Calculated properties

compound & symmetry & system & theory & remark & result & measured \\
\hline
ZrTaCSi & R3m & at 4 GPa & DFT (PBE) & - & density of states N(E) averaged over approximately E$_{F}$ ± 0.2 eV 0.630 states/eV per atom; mean carrier speed at the Fermi energy 4.140 10⁵ m/s & - \\
α-cristobalite-like carbon dioxide & - & - & DFT (PBEsol) & - & low-frequency dielectric constant 7.1 & CO2 (Pa-3): static permittivity = 2.12 (polycrystal, 96% dense, time-domain reflectometry) \\
Ba$_{3}$MgP$_{2}$O & P4/mmm & - & DFT (PBE) & - & density 3.737 g cm⁻³; average distance from each atom to its closest neighbor 2.577 Å; cell parameter a 4.575 Å; lattice parameter c 10.91 Å; mean bond length between the Mg site and its 2 nearest neighbours 2.387 Å & - \\
InBiSb4Se6Te3 & - & sheet, +2.4% biaxial strain in its plane & HSE06@PBE & doubtful & electron affinity 4.69 eV & - \\
InScN$_{2}$ & Pna2$_{1}$ & - & DFT (PBE) & - & cell volume per atom 15.5 Å³ per atom & - \\
MgNi2O3 & P-3m1 & - & WC & doubtful: it includes the strain energy of another functional's geometry & ΔE$_{f}$ -1.27 eV/atom & - \\
YScInN$_{3}$ & P3m1 & - & DFT (PBE) & - & incompressibility 170 GPa & - \\
Ta$_{2}$Zr$_{3}$Al & R32 & - & DFT (PBE) & doubtful: it includes the strain energy of another functional's geometry & ΔE$_{f}$ 0.07 eV/atom & - \\
S$_{3}$Br & - & atomically thin sheet & DFT (PBE) & - & average distance from each atom to its closest neighbor 2.070 Å; average distance from the S site to its first coordination shell 2.017 Å & - \\
KNbS$_{3}$ & R3m & - & DFT (PBEsol) & - & incompressibility 56 GPa & - \\
InGa$_{3}$Se$_{3}$S & P3m1 & - & vdW-DF2 & - & cell volume per atom 28.9 Å³ per atom & - \\
SiPb & I-4m2 & on the lattice of SiSn & DFT (PBE) & - & density of states N(E) averaged over approximately E$_{F}$ ± 0.2 eV 0.410 states/eV per atom; mean carrier speed at the Fermi energy 12.88 10⁵ m/s & - \\
CoNiSi$_{4}$ & P4/mmm & - & WC & - & density of states N(E) averaged over approximately E$_{F}$ ± 0.2 eV 0.185 states/eV per atom & - \\
Zn$_{4}$TeSe$_{3}$ & P$\bar{4}$3m & at 4 GPa & HSE06@PBE & - & calculated smallest valence-to-conduction band gap at the same k-point 2.062 eV & - \\
Hf$_{2}$Zr$_{3}$VN$_{6}$ & C2 & - & DFT (PBEsol) & - & ΔE$_{f}$ -1.75 eV/atom & - \\
cobalt diantimonide & Pnnm & - & DFT (PBEsol) & - & longest Co–X distance (X = first-shell neighbor) 2.523 Å & - \\